DFT results

When the (001) surface of bunsenite (NiO) (6.3 Å thin film) is calculated with revPBE (remark: not the ground state), the DOS near E_F (about ±0.2 eV) is 0.760 states/eV per atom and the highest spin magnetic moment among all atomic sites is 1.382 μ_B.
When the (010) surface of Ti2PtNiSi2 (space group Pmc2_1) (7.2 Å thin film) is calculated with r²SCAN, the vacuum work function is 4.26 eV.
We ran GGA-PBE on the (11-20) surface of LaYO3 (space group P3m1) (7.6 Å thin film) and found that its computed band gap is 2.85 eV.
When the (100) surface of MgSb2O6 (space group P4_2/mnm) (9.4 Å thin film) is calculated with r2SCAN+D4, the computed smallest direct gap is 2.331 eV. As measured, bulk MgSb2O6 (P42/mnm) has a band gap of 4.05 eV (powder, UV-vis diffuse reflectance).